Q: What does Boltzmann equation in r²SCAN+U+rVV10 give for Cu2Mg(PO4)2 (space group P1) (remark: without scattering by spins)?
A: The smallest principal value of the r2SCAN+U+vdW lattice thermal conductivity tensor at 300 K is 4.63 W/m-K, the highest-to-lowest directional LTC ratio at T = 300 K in r2SCAN+U with dispersion correction is 1.83 and the average κL at 300 K (r2SCAN+U+vdW) is 6.69 W/m-K.

Task: estimate the r²SCAN result for the (321) Nb8Os surface (space group I4/mmm).
Answer: work function Φ 3.69 eV

Task: estimate the G0W0 from r²SCAN result for wurtzite BeTe.
Answer: G₀W₀ valence-band complexity factor 1.0, minimum directional hole effective mass (G₀W₀) 0.29 mₑ, one-shot GW effective mass of holes in the heaviest direction 0.75 mₑ, assured hole complexity factor (G0W0) 1.0 and assured DOS mass md* for holes from G₀W₀ 0.37 mₑ

Task: estimate the HSE result for KNaLaNbO5 (space group P4/nmm) (remark: without LO-TO splitting).
Answer: highest optical phonon frequency at Γ 823 cm^-1

Task: estimate the vdW-DF-cx result for Hf3Se2 (space group I4/mmm).
Answer: formation enthalpy -0.97 eV/atom

Q: What does r²SCAN give for the (131) SmGaSb2 surface (space group C2221)?
A: The surface energy is 0.68 J m-2.

Q: What does DD-r²SCANH with spin-orbit coupling give for Cd3BeTe4 (space group P-43m)?
A: The DD-r2SCANH minimum direct gap minus fundamental gap is 0.00 eV.

Q: What does r²SCAN give for Y2CH (space group P3m1)?
A: The maximum local magnetic moment is 0.07 μB, the Js is 0.00 T, the Fermi-level spin polarization magnitude is 0.00 % and the energy of the lowest non-ferromagnetic order relative to the ferromagnetic state is -68 meV per magnetic atom.

In the lab, GaSb (F-43m) shows a band gap of 0.7 eV (cubic, 300 K).
Q: What does G0W0 from r²SCAN give for GaSb?
A: The fast impact-ionisation onset E_onset (electrons, G0W0) is 4.79 eV, the calculated Eg (G0W0, as used in the ionization rates) is 0.77 eV, the hole energy at the onset of rapid impact ionization from G₀W₀ is 4.2 eV and the electron lifetime τ(Ec + 15 eV) from G_0W_0 is 0.49 fs.

As measured, LaNbO4 (C2/c) has a volume of 13.95 Å³/atom (diffraction).
Q: What does r²SCANh give for fergusonite LaNbO4?
A: The V/N is 13.9 Å³ per atom.

Q: What does r²SCAN with the gap of HSE06, with independent particles give for foordite SnNb2O6?
A: The largest principal refractive index in the long-wavelength limit is 2.56 and the effective single-oscillator energy is 5.3 eV.

Task: estimate the r²SCAN+rVV10 result for Ba2MnSe3 (space group Pnma).
Answer: formation enthalpy -1.94 eV/atom

Task: estimate the HSE result for Ga2V3O8 (space group C2/c).
Answer: Λ at κ_cum/κL = 0.5 (HSE06 phonon BTE, 300 K) 140.3 nm, fractional four-phonon scattering rate Γ4/Γ_tot of heat-carrying phonons at 300 K from the HSE06 Boltzmann transport equation (BTE) 2.7 % and κL enhancement of the isotopically pure crystal over natural abundance at 300 K in HSE06 0.47 %

Task: estimate the r²SCAN result for Ca2Sn3O8 (space group C2/m).
Answer: formation enthalpy -2.34 eV/atom

Q: What does r²SCAN+U give for Sr2VCl6 (space group P21/c)?
A: The modulus of rigidity is 14 GPa and the modulus of elasticity in tension is 37 GPa.

Task: estimate the r²SCAN result for ordered MgSe0.5S0.5 (space group P-4m2) (temperature: 300, grain: 1).
Answer: largest eigenvalue of κ_lat (r2SCAN, phonon BTE, T = 300 K) 22.04 W/m-K, directionally averaged lattice thermal conductivity κl at 300 K for a monoisotopic composition (Peierls–Boltzmann equation, r2SCAN) 21.84 W/m-K, 4-phonon to total scattering rate ratio for heat-carrying modes (phonon BTE, r2SCAN, 300 K) 10.4 %, κ-weighted median phonon MFP (r2SCAN, BTE, 300 K) 99.5 nm, phononic thermal conductivity κph parallel to the crystallographic a axis at 300 K from the BTE at the r2SCAN level 22.04 W/m-K and lattice thermal conductivity along the b axis at 300 K (BTE, r2SCAN) 22.04 W/m-K

Q: What does r²SCAN+rVV10 give for Ag4TeS5 (space group P-1)?
A: The formation enthalpy is -0.03 eV/atom.

Q: What does r²SCAN give for Zn2SiSe4 (space group I-42m)?
A: The crystal density is 4.69 g/cm^3, the energy relative to the most stable decomposition products is 12 meV/atom and the cohesive energy is 3.23 eV/atom.

Task: estimate the r²SCAN result for ZrTiN (space group Cmmm).
Answer: calculated VBM–CBM gap 0.00 eV

Task: estimate the r²SCAN result for LaYZnAl3 (space group R3m) (spin-orbit: if heavy).
Answer: r2SCAN resistivity of a square wire of width 8 nm at 300 K, including any spin-orbit correction 60.9 μΩ-cm

Q: What does Boltzmann equation in r²SCAN give for Cu2Ga2TeSe3 (space group C2)?
A: The coherence fraction κC/(κP + κC) at 300 K from r2SCAN BTE calculations is 1.49 %, the κL anisotropy (max/min) at 300 K from the r²SCAN phonon BTE is 1.18, the smallest principal value of the lattice thermal conductivity tensor at 300 K from the Boltzmann transport equation with r²SCAN is 6.51 W/m-K, the average phonon broadening relative to mode frequency at 300 K from the BTE with the r2SCAN functional is 1.69 % and the directionally averaged lattice contribution to the thermal conductivity at 300 K (DFT, r2SCAN) is 7.07 W/m-K.

Task: estimate the r²SCAN result for Ba4Nb2O9 (space group P-3c1).
Answer: V/N 17.3 Å³ per atom

Task: estimate the r²SCAN+rVV10 result for CaAl2O4 (space group P21/m).
Answer: calculated smallest direct band-gap energy Eg,dir 5.84 eV

Q: What does r²SCAN give for the (10-11) Ti2HgN surface (space group P63/mmc)?
A: The surface energy is 1.80 J m-2.